formula	symmetry	system	experiment	method	remark	result
Al5 Rh1 Ru4 (110)	P4/m	9.4 Å film	-	r²SCAN	-	average DOS within approximately ±0.2 eV of the Fermi level 0.773 states/eV per atom
Al1 Ga2 In3 N6	P2	neutral vacancy on the N sublattice (next to 2 Ga and 2 In), 24-atom cell	-	GGA-PBEsol	doubtful: it relaxed to a cell whose proportions differ from the given one's by over 8%	total magnetization of the cell 0.211 μ_B; maximum local spin moment 0.015 μ_B
TaCoGe	F-43m	Ru substituting for Co, 1 in 8	-	HSE	doubtful: it includes the strain energy of another functional's geometry	substitutional energy 0.88 eV
Hf1 O6 Sr2 Ti1	I4/m	-	-	GGA-PBEsol	-	volume per atom 12.6 Å³/atom
Ge1 Pd1 Zr1	Pnma	-	a = 6.677, b = 3.954, c = 7.702 Å (quoted from experiment, on the paper's own axes)	r²SCAN	-	a-axis length 6.712 Å; lattice constant b 3.960 Å; c lattice constant 7.737 Å; mass density 8.731 g/cm3; average nearest-neighbor distance 2.622 Å; mean bond length at the Zr site for 15-fold coordination 3.109 Å
Pt3Pd2Zn4	P-3m1	neutral Pd vacancy, 36-atom cell	-	TM	-	average DOS within approximately ±0.4 eV of the Fermi level 0.322 states/eV per atom
ilmenite-type ZnGeO$_3$	R$\bar{3}$	Cr replacing Zn, 1 in 8	-	r²SCAN	doubtful: the k-mesh, or the interpolation on it, may be too coarse	total magnetization of the cell 3.926 μ_B
Pb2CdSe2Te	Immm	neutral Te-on-Se antisite, 30-atom cell	-	HSE	-	calculated maximum gap around the Fermi energy 0.203 eV; calculated highest occupied to lowest unoccupied eigenvalue gap 0.203 eV